Simulation summary

KW3Cl9 (space group P-31m, trigonal)
functional: r2SCAN+U
remark: without LO-TO splitting
highest optical phonon frequency at Γ: 338 cm-1

AlSe (aluminum monoselenide) (space group P-6m2, hexagonal)
functional: r2SCAN+rVV10
remark: without LO-TO splitting
highest optical phonon frequency at Γ: 461 cm-1

NiVO4 (space group Cm)
functional: r2SCAN+U
remark: has imaginary modes; without LO-TO splitting
highest optical phonon frequency at Γ: 831 cm-1

ZnIn2SnAs4 (space group I-42m, tetragonal)
functional: r2SCAN+rVV10
remark: without LO-TO splitting
highest optical phonon frequency at Γ: 236 cm-1

Ba2LaCu2VO8 (space group P4/mmm)
functional: r2SCAN meta-GGA
remark: has imaginary modes; without LO-TO splitting
highest optical phonon frequency at Γ: 636 cm-1

BaMgSi (space group Pnma, orthorhombic)
functional: r2SCAN meta-GGA
remark: without LO-TO splitting
highest optical phonon frequency at Γ: 265 cm-1

Sr2TbCu2GaO7 (space group Ima2, orthorhombic)
functional: r2SCAN meta-GGA
remark: without LO-TO splitting
highest optical phonon frequency at Γ: 676 cm-1

skutterudite Sn3Ir2Se3
functional: r2SCAN meta-GGA
remark: without LO-TO splitting
highest optical phonon frequency at Γ: 247 cm-1

PdSO4 (palladium sulfate) (space group P4_2/m, tetragonal)
functional: r2SCAN meta-GGA
remark: without LO-TO splitting
highest optical phonon frequency at Γ: 1148 cm-1

La2Fe2O3S2 (space group I4/mmm)
functional: r2SCAN meta-GGA
remark: without LO-TO splitting
highest optical phonon frequency at Γ: 474 cm-1

Ca5(AsO4)3F (calcium arsenate fluoride) (space group P-1, triclinic)
functional: r2SCAN meta-GGA
remark: without LO-TO splitting
highest optical phonon frequency at Γ: 900 cm-1

Na2MgGaF7 (space group Imma)
functional: r2SCAN meta-GGA
remark: has imaginary modes; without LO-TO splitting
highest optical phonon frequency at Γ: 597 cm-1

Ba2P2S6 (barium hexathiohypodiphosphate) (space group P2_1/c, monoclinic)
functional: r2SCAN+rVV10
remark: without LO-TO splitting
highest optical phonon frequency at Γ: 608 cm-1

Y2In2SeS3 (space group P3m1, trigonal)
functional: r2SCAN+rVV10
remark: without LO-TO splitting
highest optical phonon frequency at Γ: 298 cm-1

La2ZrN2Se2 (space group I4/mmm, tetragonal)
functional: r2SCAN meta-GGA
remark: has imaginary modes; without LO-TO splitting
highest optical phonon frequency at Γ: 521 cm-1

Ba2Ca2Bi2S (space group I4/mmm)
functional: r2SCAN+rVV10
remark: without LO-TO splitting
highest optical phonon frequency at Γ: 378 cm-1

Mn2Ru(CN)6 (manganese(II) hexacyanoruthenate(II)) (space group P-31m, trigonal)
functional: r2SCAN meta-GGA
remark: without LO-TO splitting
highest optical phonon frequency at Γ: 2151 cm-1

Mg2ScMoO6 (space group P1, triclinic)
functional: r2SCAN+U
remark: without LO-TO splitting
highest optical phonon frequency at Γ: 775 cm-1

La2Ag2O2SeS (space group P4mm, tetragonal)
functional: r2SCAN meta-GGA
remark: without LO-TO splitting
highest optical phonon frequency at Γ: 449 cm-1

AgCu2SnF8 (space group C2/m)
functional: r2SCAN meta-GGA
remark: has imaginary modes; without LO-TO splitting
highest optical phonon frequency at Γ: 529 cm-1

Ag3NbS4 (space group P-43m, cubic)
functional: r2SCAN+rVV10
remark: without LO-TO splitting
highest optical phonon frequency at Γ: 386 cm-1

LaSnSbO6 (space group P312, trigonal)
functional: r2SCAN meta-GGA
remark: without LO-TO splitting
highest optical phonon frequency at Γ: 671 cm-1

spinel zinc aluminum selenide
functional: r2SCAN meta-GGA
remark: without LO-TO splitting
highest optical phonon frequency at Γ: 385 cm-1

K3SbS3 (potassium thioantimonite) (space group P2_13, cubic)
functional: r2SCAN+rVV10
remark: without LO-TO splitting
highest optical phonon frequency at Γ: 344 cm-1

Pr4O4(PO4)Cl (space group Pmn2_1, orthorhombic)
functional: r2SCAN meta-GGA
remark: without LO-TO splitting
highest optical phonon frequency at Γ: 1075 cm-1

BaAuSeF (space group Cmme, orthorhombic)
functional: r2SCAN meta-GGA
remark: without LO-TO splitting
highest optical phonon frequency at Γ: 261 cm-1

Rb2CdP2O7 (space group P2_1/c, monoclinic)
functional: r2SCAN meta-GGA
remark: without LO-TO splitting
highest optical phonon frequency at Γ: 1202 cm-1

RbBaTaS4 (space group Pnma)
functional: r2SCAN+rVV10
remark: has imaginary modes; without LO-TO splitting
highest optical phonon frequency at Γ: 474 cm-1

ZnMn3Cr8S16 (space group R3m, rhombohedral)
functional: r2SCAN meta-GGA
remark: without LO-TO splitting
highest optical phonon frequency at Γ: 388 cm-1

NiPt(CN)6 (nickel hexacyanoplatinate) (space group Fm-3m, cubic)
functional: r2SCAN meta-GGA
remark: without LO-TO splitting
highest optical phonon frequency at Γ: 2328 cm-1

cotunnite-type MnF2 (space group Pnma)
functional: r2SCAN+U
remark: without LO-TO splitting
highest optical phonon frequency at Γ: 437 cm-1
measured: MnF2 (rutile, antiferromagnetic, P42/mnm): highest zone-centre phonon 480.5 cm⁻¹ (5 K, Raman scattering)

Rb2AgBrF8 (space group Immm, orthorhombic)
functional: r2SCAN meta-GGA
remark: without LO-TO splitting
highest optical phonon frequency at Γ: 585 cm-1